Calculated properties

orthorhombic GeS by r²SCAN+rVV10 → E_f -0.33 eV atom⁻¹ [lab value: formation enthalpy = -69 kJ/mol (orthorhombic)]
Pb4CdS4Te (I4/m), +1% uniaxial strain along [100] by DFT (r2SCAN) → theoretical smallest valence-to-conduction band gap at the same k-point 1.250 eV
rhombohedral WSiC₂ (R3m), uniaxial strain ∥ [1-100]: +0.8% by PET-MAD-S 1.6 (machine-learned potential) → V/N 11.4 Å³/atom
Au2In4Sn (I4mm) by DFT (r2SCAN) → V/N 23.3 Å³/atom
orthorhombic cobalt boride Co₂B (Fddd), ferromagnetic by DFT (r2SCAN) → V/N 8.6 Å³/atom [lab value: Co2B (I4/mcm): volume = 8.85 Å³/atom (diffraction)]
monoclinic Ga₄B₄As₆BiSb (Pm) by HSEsol → theoretical energy band gap 0.67 eV
MnSTe (F-43m) by hybrid DFT (HSE06) → C44 52.24 GPa, Poisson's ratio (Hill) 0.244, polycrystalline longitudinal sound velocity 4.599 km s⁻¹, polycrystalline shear wave velocity 2.677 km s⁻¹, Debye temperature Θ_D from the average sound velocity 333.6 K
tetragonal Ta-W compound Ta₅W₃ (P4/mmm), uniaxial strain ∥ [001]: -1.6% by EAM (force field) → V/N 17.0 Å³/atom
monoclinic magnesium lanthanum iron oxide MgLa₂FeO₆ (C2/m), pressure: 6 GPa by SCAN → theoretical energy band gap 0.00 eV
orthorhombic Ni-Ag-Cu compound Ni₄AgCu (Amm2) by hybrid DFT (HSE06) → magnetic moment 0.62 μ_B/atom
monoclinic calcium vanadium selenide CaV₂Se₄ (C2/m) by DFT (r2SCAN) → average nearest-neighbor distance at the 6-coordinate Ca site 2.936 Å
CsSbTe2 (R3m), +2.4% shear strain between [0001] and [11-20] by DFT-LDA (remark: doubtful) → directionally averaged hole effective mass (harmonic mean) 1.364 m_e
monoclinic In₆NSb₂PAs₂ (Cm), (001)-plane biaxial strain: -1.2% by MACE-MPA-0 (machine-learned potential) → V/N 28.0 Å³/atom
cubic Cr-Zn compound CrZn₁₂ (Im-3) by DFT (PBEsol) (remark: not the ground state) → density of states N(E) averaged over approximately E_F ± 0.4 eV 0.419 states/eV per atom, spin polarisation near the Fermi level -1.88 %, maximum local spin moment 2.301 μB
RuRhP (F-43m) by PET-OMat-S (machine-learned potential) → E_f -0.54 eV atom⁻¹
trigonal Co-Pt compound Co₂Pt (P-3m1), (0001)-plane biaxial strain: +1% by r²SCAN-L → magnetic moment 1.29 μ_B/atom